Computed values

crystal  symmetry  system  functional  remark  result  expt.
Ca4MgTe2S3  Imm2, orthorhombic  -  LDA  doubtful  me* 0.41 mₑ  -
Cu5In  P2/m, monoclinic  -  HSE06  -  calculated bandgap energy 0.0 eV  -
AgMg2GaO4  I-42m, tetragonal  +2.25% shear strain between [001] and [100]  r2SCAN  without LO-TO splitting  top zone-centre optical mode 651 cm⁻¹  -
V2GaN  R-3m, rhombohedral  -  PBEsol  -  lowest optical-branch frequency at the BZ center (negative for an imaginary mode) 123.2 cm⁻¹; phonon-limited in-plane resistivity ρab at 300 K 28.41 μΩ·cm; ρph(300 K) along c 27.89 μΩ·cm; electron-phonon coupling constant λ 0.670; electron mean free path at 300 K 2.754 nm  -
beta-Si3N4  P63/m, hexagonal  -  vdW-DF3-opt2  -  calculated bandgap energy 4.3 eV  Si3N4 (amorphous): band gap = 5.0 eV (298 K)
CaSrAgGa  F-43m, cubic  -  MS2  -  calculated bandgap energy 0.0 eV  -
Ba3Mg3AsN2H3  R3  -  PBEsol  -  formation enthalpy -0.6 eV/atom  -
Mg4ZnO5  I4/m, tetragonal  +0.5% biaxial strain in the (100) plane  PET-MAD-S 1.6 (machine-learned potential)  -  atomic volume 9 Å³/atom  -
Ti2WAl9  Fmmm, orthorhombic  -  r2SCAN  -  electron-phonon coupling constant λ 0.145; electron mean free path at 300 K 13.62 nm  -
MoSi5Ge6  P3m1  -  HSE06  -  atomic volume 22 Å³/atom  -
ZnN6  P21/c  +1% biaxial strain in the (001) plane  optB88-vdW  -  calculated bandgap energy 3.5 eV  -
BaZnCu  P-6m2, hexagonal  -  LDA (VWN)  -  average DOS within approximately ±0.2 eV of the Fermi level 0.644 states/eV per atom; Fermi-surface average of vF 5.350 10⁵ m/s  -
Pb3ZnS3Te  R3m, rhombohedral  -  PBEsol  -  c13 22.50 GPa; c33 35.42 GPa; c44 13.82 GPa; νH 0.335; longitudinal wave velocity of the polycrystalline aggregate 2.835 km s⁻¹; transverse sound velocity vt of the polycrystalline aggregate 1.412 km s⁻¹  -
TiVSi  P4/nmm, tetragonal  -  HISS  -  atomic volume 14 Å³/atom  -
Rb2SeF6  Fm-3m, cubic  -  LDA  -  formation enthalpy -2.6 eV/atom  -
SiO2  Pnma, orthorhombic  -  r2SCAN  without LO-TO splitting  top zone-centre optical mode 1021 cm⁻¹  SiO2 (P42/mnm): highest zone-centre phonon = 966.2 cm⁻¹ (Raman)
CdAs2O6  P-31m, trigonal  -  PET-OMAD-S (machine-learned potential)  -  bulk modulus B0 136 GPa  -
ZnTlInSnP4  I-4  -  SOGGA11  -  atomic volume 25 Å³/atom  -
Hg3ZnSe2Te2  R3m, rhombohedral  -  r2SCAN  -  a 4.417 Å; lattice parameter c 43.66 Å; density ρ 7.295 g/cm³; ⟨dNN⟩ 2.667 Å  -
NaMoTl2F6  Fm-3m, cubic  +1% biaxial strain in the (111) plane  PBEsol+DMFT  -  largest local d moment surviving at long times in the paramagnet 2.859 μB; maximum equal-time d-shell moment 2.956 μB  -
MgCaZn3Se5  Imm2, orthorhombic  -  SevenNet-l3i5 (machine-learned potential)  without LO-TO splitting  top zone-centre optical mode 295 cm⁻¹  -
Ga2AlB2P5  Cm, monoclinic  -  r2SCAN  -  formation enthalpy -0.4 eV/atom  -
Cs4Sn3PbSb4  P3m1, trigonal  -  HSE06  -  atomic volume 42 Å³/atom  -
Mn2C  I4/mcm, tetragonal  on the lattice of Mn2B  PBEsol  -  net spin moment 0.4 Bohr magnetons per atom  -